ordered Sn$_{0.1}$Si$_{0.9}$ (space group #82); GFN1-xTB (tight binding); lowest optical phonon frequency at Γ (imaginary shown as negative): 98.94 cm-1
SrTi2HfO6 (space group R32); r²SCAN (remark: doubtful: it includes the strain energy of another functional's geometry); formation enthalpy: -3.18 eV per atom
NbSiC2 (space group P3m1); PBEsol (remark: without LO-TO splitting); highest-frequency Γ mode without LO–TO splitting: 713 cm-1
β-lead fluoride, ε$_{biax}$ = +3% in the (111) plane; GW (G0W0@PBE); computed direct band gap: 6.527 eV; vs lab value: unstrained PbF2 (CaF2 type, Fm-3m): band gap 5.0 eV (approximate)
fcc palladium, at p = 7.5 GPa; AM05; volume per atom: 13.9 Å3/atom; vs lab value: Pd (Fm-3m) at ambient pressure: volume 14.71 Å³/atom (diffraction)
MgSiSb$_{2}$ (space group #33); PBEsol; volume per atom: 30.1 Å3/atom
In$_{2}$GaP$_{2}$As (space group #44); PBEsol; Voigt–Reuss–Hill shear modulus: 35.57 GPa; isotropic Young's modulus in the Voigt–Reuss–Hill (VRH) scheme: 90.80 GPa; Poisson's ratio ν$_{H}$ in the Hill approximation: 0.276; Vickers hardness predicted by an empirical model: 5.371 GPa; v$_{L}$ (polycrystal): 4.823 km s⁻¹
eta-AuSn$_{4}$ (space group #68); LDA (VWN) (remark: doubtful); mean density of states in a window of roughly ±0.2 eV centred on E$_{F}$: 0.484 states/eV per atom
Li$_{2}$CoCl$_{4}$ (space group #65); PBEsol (remark: without LO-TO splitting); highest-frequency Γ mode without LO–TO splitting: 345 cm-1
TaNbO5 (space group Cm), +6.75% shear strain between [100] and [010]; r²SCAN; E$_{strained}$ − E$_{unstrained}$: 4.690 meV atom⁻¹; stress in shear: 1.586 GPa
TaPt$_{3}$S$_{6}$Se$_{2}$ (space group #10), ε$_{biax}$ = +2% in the (100) plane; PBE+D3(BJ); maximum distance from Pt to its first-shell neighbors: 2.525 angstrom; strain along the (100) plane normal: -2.566 %
ordered Cd$_{0.5}$Zn$_{0.5}$S (space group #160), using the CdZnSe$_{2}$ cell parameters; HSE06@PBE; computed energy gap: 1.81 eV